Computed values

Formula, Symmetry, Case, experimental value, Theory, Remark, Result
PbSi₃C₄, "Pmm2, no. 25", -, -, PET-MAD-S 1.6 (machine-learned potential), -, wavenumber of the lowest-lying optical phonon at the Brillouin zone centre (negative if imaginary) 132.4 cm-1
WTaCSi, "R3m, no. 160", -, -, MACE-MPA-0 (machine-learned potential), -, elastic tensor component C44 39.68 GPa; νH 0.350; aggregate compressional wave velocity VP 4.379 km/s; transverse acoustic velocity vT in polycrystalline form 2.105 km/s; Debye temperature ΘD from the average sound velocity 296.9 K
strontium plumbate (SrPbO₃), "I4/mcm, no. 140", -, "SrPbO3 (orthorhombic distorted perovskite, Pnma): density = 7.79 g/cm³", r2SCAN meta-GGA, -, crystal density 7.664 g/cm^3; average nearest-neighbor distance 2.250 angstrom; unit-cell parameter a 5.864 angstrom; c lattice constant 8.642 angstrom; avg. NN distance at the Sr site (8 neighbors) 2.772 angstrom
GeSi₂O₆, "C222, no. 21", [001] axis strained uniaxially by +1%, -, DFT (PBE), -, atomic volume 14.9 Å³ per atom
hcp Al, P63/mmc, -, -, PET-MAD-S 1.6 (machine-learned potential), without LO-TO splitting, highest optical phonon frequency at Γ 331 cm-1
Cd3AlGaSnO8, Cm, +2% biaxial strain in the (010) plane, -, DFT (PBE), -, E(ε) − E(0) 6.821 meV atom⁻¹; average of the two in-plane principal stresses (tension taken as positive) 4.396 GPa
Na2TiCl6, Fm-3m, -, -, DFT (PBE), -, formation energy per atom -1.63 eV/atom
Mn6RuPtN2, P4/mmm, -0.75% biaxial strain in the (001) plane, -, DFT (PBEsol), doubtful, net magnetic moment μ 0.96 μB/atom
ZrTiH2, Pm, "+1.5% biaxial strain in the (001) plane, other dimensions held", -, DFT (PBE), -, average nearest-neighbor distance 1.943 angstrom; shortest Zr–neighbor distance in the first coordination shell 2.030 angstrom; longest center-to-vertex distance in the Zr coordination polyhedron 2.058 angstrom
W2SeTe3, P-6m2, P3m1 order with 0% unlike pairs, -, rev-vdW-DF2, -, orientationally averaged effective hole mass (harmonic average) 0.602 m_0; energy difference ΔE with respect to the P3m1 arrangement having 7% dissimilar-atom pairs 1.819 meV atom⁻¹
AgP2BiSe6, -, "sheet, -1.5% biaxial strain in its plane", -, DFT (PBE), doubtful, conduction band minimum below the vacuum level 4.17 eV
WSSe, "P3̄m1, no. 164", -, -, GFN1-xTB (tight binding), -, arithmetic mean of the Voigt and Reuss shear moduli 38.43 GPa; isotropic Young's modulus in the Voigt–Reuss–Hill (VRH) scheme 94.73 GPa; elastic tensor component C11 193.9 GPa; elastic tensor component C12 29.71 GPa; elastic tensor component C13 13.47 GPa
magnesium oxide (MgO), "P6₃mc, no. 186", keeping the ZnO lattice, "unstrained MgO (periclase, Fm-3m): bulk modulus = 163 GPa (adiabatic)", DFT (PBE), -, bulk modulus K 112 GPa
SI, "Aea2, no. 41", keeping the SBr lattice, -, rev-vdW-DF2, -, average electron effective mass 0.49 m_0
stishovite (SiO2), P42/mnm, -, "optical gap = 8.75 eV (single crystal, 290 K, optical absorption threshold)", GW (G0W0 from PBE), -, calculated Eg^dir 7.929 eV
HgPbO3, Cmcm, -, -, DFT (PBEsol), -, atomic volume 14.2 Å³ per atom